Computed values

compound & space group & case & method & remark & result & experiment \\
\hline
NiFe3Li4O8 & R-3m & biaxially strained by -3.6% in the (0001) plane, cell otherwise fixed & PBEsol & - & average nearest-neighbor distance 1.927 Å; shortest Ni nearest-neighbour distance 1.941 Å; distance from nickel to the furthest atom in its first coordination sphere 1.941 Å & - \\
ordered Sr0.5Ca0.5RuO3 & I-42m & uniaxial [110] strain of +3% & HSE06+D3(BJ)-ATM & - & maximum site-projected spin moment 1.091 μB & - \\
ordered Zr0.5Ti0.5O2 & Cmmm & - & LDA & - & volume per atom 11 Å3/atom & - \\
SbVSe4 & P-6m2 & +2% biaxial strain in the (0001) plane & PBE+D3(BJ) & - & volume per atom 23 Å3/atom & - \\
CsCu2Cl3 & Cmcm & - & PET-MAD-S 1.6 (machine-learned potential) & doubtful: it relaxed to a cell whose proportions differ from the given one's by over 8% & enthalpy of formation -1.2 eV per atom & - \\
AlNi2W & Fm-3m & keeping the TiNi2Al lattice & PET-OMat-S (machine-learned potential) & - & lowest zone-center optical phonon frequency (negative if imaginary) 143.5 cm⁻¹ & - \\
W2TeO9 & Imma & Imma order with 67% unlike pairs & LDA & doubtful: it includes the strain energy of another functional's geometry & enthalpy of formation -2.0 eV per atom & - \\
monoclinic WZnO4 & - & - & rVV10 & - & shortest W–X distance (X any atom) 1.812 Å & - \\
ordered HgS0.625Se0.375 & P3m1 & uniaxial [0001] strain of +1.6% & PBEsol & - & a-axis length 4.207 Å; unit-cell parameter c 28.14 Å; density ρ 7.709 g/cm^3; average nearest-neighbor distance 2.573 Å; shortest Hg nearest-neighbour distance 2.542 Å; distance from mercury to the furthest atom in its first coordination sphere 2.670 Å & - \\
TaBiCa2O6 & I4/m & external pressure of 2 GPa & LDA & - & orientationally averaged effective hole mass (harmonic average) 0.461 mₑ & - \\
TlScF4 & P4/mmm & - & PBEsol & doubtful & CBM effective mass 0.56 mₑ & - \\
bcc K & - & - & PBE & doubtful & average nearest-neighbor distance 4.539 Å; a-axis length 5.241 Å; K-site bond length averaged over the 8 nearest neighbours 4.539 Å & a = 5.33 Å (bcc, 300 K) \\
AlZr4N3 & P63/mmc & - & SevenNet-l3i5 (machine-learned potential) & - & bulk modulus 189 GPa & - \\
antifluorite Mg2Ge & Fm-3m & - & PET-OMat-S (machine-learned potential) & - & volume per atom 22 Å3/atom & - \\
ordered InGa0.5Al0.5O3 & R3 & - & RPBE & - & enthalpy of formation -1.9 eV per atom & - \\
ordered In0.5Ga0.25Al0.25N & P3m1 & (11-20) biaxial strain, ε = +1.5% & PET-OMAD-S (machine-learned potential) & - & ΔE vs. the undeformed cell 5.392 meV/atom; average in-plane stress (σxx + σyy)/2 (tensile > 0) 4.330 GPa & - \\
Li2TaNbO6 & R3 & +3.6% uniaxial strain along [0001] & LDA & - & CBM effective mass 1.11 mₑ & - \\
Al5Ru3Mo3 & Cm & (001) biaxial strain, ε = -2.4% & LDA & - & electronic density of states near the Fermi level (within about 0.4 eV) 0.689 states/eV per atom; ΔE vs. the undeformed cell 14.36 meV/atom; average in-plane stress (σxx + σyy)/2 (tensile > 0) -7.124 GPa & - \\
Ga2InP2Sb & P3m1 & - & PBE & - & density ρ 4.724 g/cm^3; average nearest-neighbor distance 2.504 Å; a-axis length 4.134 Å; unit-cell parameter c 10.40 Å; P-site bond length averaged over the 4 nearest neighbours 2.485 Å & - \\
ordered AgTa0.5Nb0.5O3 & R3 & - & optB86b-vdW & - & orientationally averaged effective hole mass (harmonic average) 1.777 mₑ & - \\
ReSTe & P-6m2 & - & LDA & - & electronic density of states near the Fermi level (within about 0.2 eV) 0.845 states/eV per atom & - \\
ordered Sn0.5Ge0.5TiO4 & P3 & external pressure of 6 GPa & rigid-ion Morse (force field) & - & volume per atom 19 Å3/atom & - \\
ZnPb3S4 & R-3m & - & PET-OMat-S (machine-learned potential) & without LO-TO splitting & highest-frequency Γ mode without LO–TO splitting 245 cm⁻¹ & - \\
ordered Ga0.5Al0.5Sb & P-4m2 & - & PET-OMAD-S+D3(BJ) (machine-learned potential) & - & bulk modulus 55 GPa & - \\
Al4Te2SeS & P3m1 & -3% biaxial strain in the (0001) plane & r2SCAN+D4 & - & ΔE vs. the undeformed cell 18.00 meV/atom; average in-plane stress (σxx + σyy)/2 (tensile > 0) -3.670 GPa & - \\
Ta2O5 & Pmm2 & - & PBE & - & calculated band gap 2.1 eV & Ta2O5 (Amm2): band gap = 4.0 eV (powder, diffuse reflectance) \\
Ba2Fe4P3Br3 & Amm2 & +3% uniaxial strain along [100] & PET-OMat-S (machine-learned potential) & - & ΔE vs. the undeformed cell 3.057 meV/atom; uniaxial stress (tension positive) 1.319 GPa & - \\
Ti2MnSr2O7 & P-421m & - & PBE+U & - & volume per atom 16 Å3/atom & - \\
NbTaS5 & P1 & - & r2SCAN+D3(BJ)-ATM & - & orientationally averaged effective hole mass (harmonic average) 1.626 mₑ & - \\
ZrHfSe4 & P-4m2 & - & r2SCAN & doubtful: it includes the strain energy of another functional's geometry & enthalpy of formation -1.2 eV per atom & - \\
NbTa2MoC4 & Pmm2 & external pressure of 5 GPa & LDA & - & calculated band gap 0.0 eV & - \\
ZrLi8O6 & R-3 & - & PBEsol & - & orientationally averaged effective hole mass (harmonic average) 1.349 mₑ & - \\